Computed values

At the HSE06 level, CsBH2F2 (Imm2) shows a computed E_gap of 6.6 eV.
At the LDA level, Zr3Rh2PdAl3 (P-62m) shows a computed E_gap of 0.0 eV.
At the HSE06+D3 level, Hf4Se5S3 (Pm) (Pm order with 50% unlike pairs) shows a computed E_gap of 1.1 eV.
At the GW (G₀W₀@r2SCAN) level, K4NiPdTe4 (C2/m) shows a computed E_gap of 1.1 eV.
At the r2SCAN level, Ti2N2S (Cmc21) (under uniaxial strain of +1% in the [001] direction) shows a computed E_gap of 1.6 eV.
According to PBEsol, IrPdSi (P4/nmm) has a computed E_gap of 0.0 eV.
Experimentally, unstrained Sc2S3 (Fddd) has a band gap of 2.8 eV. At the PBEsol level, Sc2S3 (Fddd) (under uniaxial strain of +1.6% in the [001] direction) shows a computed E_gap of 0.8 eV.
According to PBEsol+DMFT, Mo2Ag3Co3 (Amm2) (-1.5% uniaxial strain along [010]) has a computed E_gap of 0.0 eV.
At the PBEsol level, Sr4Ni3PdIn4 (Pm) (+2% equibiaxial strain in (010), other strain components zero) shows a computed E_gap of 0.0 eV.
According to HSE06, SrCaMg2Ag4 (Pmm2) has a computed E_gap of 0.0 eV.
At the HSE06 level, HfTiVTa2C5 (Pm) ((001) biaxial strain, ε = +0.8%) shows a computed E_gap of 0.0 eV.
At the HSE06 level, Cs2MgPbP2 (P-4m2) shows a computed E_gap of 0.0 eV.
According to HSE03, Y4SnSbS2 (P2/m) has a computed E_gap of 0.0 eV.
According to HSE06@PBE, Cs2Te3 (Cmc21) has a computed E_gap of 1.1 eV.
According to BLYP, Ca2IrNi3P4 (P-4m2) (at 16 GPa) has a computed E_gap of 0.0 eV.
According to HSE06, FeMn5 (P4/mmm) has a computed E_gap of 0.0 eV.
According to DD-RSH-CAM, RuAsSe (P21) has a computed E_gap of 1.5 eV.
According to PBE0, Cu2CdIn2Se5 (Cm) (+1.6% biaxial strain in the (001) plane, other dimensions held) has a computed E_gap of 1.2 eV.
At the HISS level, Gd2O2Te (I4/mmm) shows a computed E_gap of 2.0 eV.
At the PBEsol+DMFT level, Cr4Co2CAs (P-3m1) (in the Cr4Zn2CAs lattice) shows a computed E_gap of 0.0 eV.
At the evGW0@r2SCAN level, Cd2ZnSe2Te (I-4m2) shows a computed E_gap of 1.8 eV.
When WSe2 (P-6m2) is measured, the optical gap is 1.66 eV (film, 1 layer, 300 K, micro-photoluminescence). At the HSE06 level, WSe2 (P-6m2) (P = 8 GPa) shows a computed E_gap of 1.5 eV.
At the HSE06 level, ZrScC4 (P6/mmm) (in the ZrScB4 lattice) shows a computed E_gap of 0.0 eV.
Experimentally, unstrained HfSiO4 (amorphous) has a band gap of 6.0 eV. According to mBJ, HfSiO4 (Cmmm) ((010) biaxial strain, ε = -1.2%) has a computed E_gap of 3.7 eV.
According to r2SCAN, BaCaMnO4 (I4mm) (in the BaSrMnO4 lattice) has a computed E_gap of 0.9 eV.
According to HSE06, V6MoFe (P4/mmm) has a computed E_gap of 0.0 eV.
According to PBEsol+DMFT, Cu5Co7 (P3m1) has a computed E_gap of 0.0 eV.
At the optB88-vdW+SOC level, Ta3FeCo7Sn (R3m) shows a computed E_gap of 0.0 eV.
According to HSE06, Ba2Ca2Zn2AsPBi2 (Cm) has a computed E_gap of 0.7 eV.
According to HSE06+D3(BJ), delta-Sb2Te ([11-20], [1-100] shear strain component = +1.5%) has a computed E_gap of 0.0 eV.
In experiments on unstrained NiTi (austenite, Pm-3m), the band gap is 0 eV (metallic, no gap). At the optPBE-vdW level, NiTi (P-3) (+1.12% shear strain between [0001] and [1-100]) shows a computed E_gap of 0.0 eV.
At the HSE06 level, ZnYGaSe2Te2 (C2) shows a computed E_gap of 1.8 eV.